Simulation summary

| Crystal | Space group | Case | Theory | Remark | Result | expt. |
|---|---|---|---|---|---|---|
| β-SnS | Cmcm | - | r²SCAN | doubtful: it includes the strain energy of another functional's geometry | energy of formation -0.45 eV per atom | SnS (Pnma): formation enthalpy -100 kJ/mol (298 K) |
| BeCdSSe | Cm | - | PBE | - | density 4.532 g/cm³; mean distance to the nearest neighbour 2.264 Å; lattice constant a 14.72 Å; lattice constant b 3.843 Å; lattice constant c 9.351 Å; β of the conventional cell 105.0 ° | - |
| Sn3HfO8 | Pmmm | - | PBEsol | - | hole mass (harmonic mean over directions) 0.973 m_e | - |
| ZrPbPBr | - | sheet | PBEsol | - | lattice constant a 3.562 Å; lattice constant b 6.066 Å; mean distance to the nearest neighbour 2.653 Å; height between the outermost atoms 7.456 Å; shortest distance from Pb to its first shell of neighbours 2.643 Å; longest distance from Pb to its first shell of neighbours 2.643 Å | - |
| lead hafnate | Pm-3m | with the lattice vectors of PbTiO3 | PET-MAD-S 1.6 (machine-learned potential) | - | lowest optical phonon at the zone centre (negative if imaginary) -162.4 cm⁻¹ | - |
| BaCr3Mn4O12 | R-3 | - | PBE+U | - | largest spin moment on one atom 3.920 μB | - |
| LiRbF2 | C2/c | +1.6% [100] uniaxial strain | HSE06@PBE | - | theoretical band gap 8.60 eV | - |
| Ge2SSe | P21/m | +1.5% [010] uniaxial strain | rev-vdW-DF2 | - | hole mass (harmonic mean over directions) 0.455 m_e; energy relative to the unstrained cell 0.776 meV/atom; uniaxial stress, positive in tension 0.785 GPa | - |
| GeSi2N4 | Pm | (100) biaxial strain, ε = -2% | PBEsol | - | lattice constant a 7.816 Å; lattice constant b 2.910 Å; lattice constant c 7.614 Å; density 4.050 g/cm³; mean distance to the nearest neighbour 1.743 Å; shortest distance from N to its first shell of neighbours 1.711 Å | - |
| alpha-dipotassium ditelluride | - | - | PBEsol | - | volume 41.5 Å³ per atom | volume 43.66 Å³/atom (diffraction) |
| TiZrSi4 | Amm2 | - | PBE | doubtful: it includes the strain energy of another functional's geometry | energy of formation -0.60 eV per atom | - |
| Mg3Cd2O5 | Immm | +3% biaxial strain in the (001) plane, other dimensions held | PBEsol | - | hole mass (harmonic mean over directions) 1.632 m_e; energy relative to the unstrained cell 19.41 meV/atom; mean in-plane stress, positive in tension 8.929 GPa | - |